Simulation summary

We ran PET-OMAD-S (machine-learned potential) on Li4BN2Cl in P4/mmm and found that its elastic constant C11 is 72.79 GPa, its elastic constant C12 is 34.67 GPa, its elastic constant C13 is -0.10 GPa, its elastic constant C33 is 0.36 GPa and its elastic constant C44 is 0.03 GPa.
When VGe3 in Pm-3n is calculated with DFT-PBEsol, the formation energy is 0.15 eV/atom.
We ran DFT-PBE on MnIrB2P2 in P1 (remark: doubtful: it includes the strain energy of another functional's geometry) and found that its formation energy is -0.07 eV/atom.
We ran PET-OMAD-S (machine-learned potential) on PbAl2HfO6 in P4/mmm (at 6 GPa) and found that its volume is 9.8 Å³/atom.
When SiHfCN in P4/mmm is calculated with DFT-PBEsol, the density of states within about 0.2 eV of the Fermi level is 0.269 states/eV per atom and the mean Fermi velocity is 8.549 10⁵ m/s.
We ran DFT (LDA) on CoPdSi2 in P21 ([100] axis strained uniaxially by -1.2%) and found that its volume is 11.9 Å³/atom.
We ran LAK on α-BeSO4 and found that its volume is 11.5 Å³/atom. Experimentally, it has a volume of 11.59 Å³/atom (diffraction).
We ran AM05 on Mg2PH in P-6m2 (at 6 GPa) and found that its volume is 17.8 Å³/atom.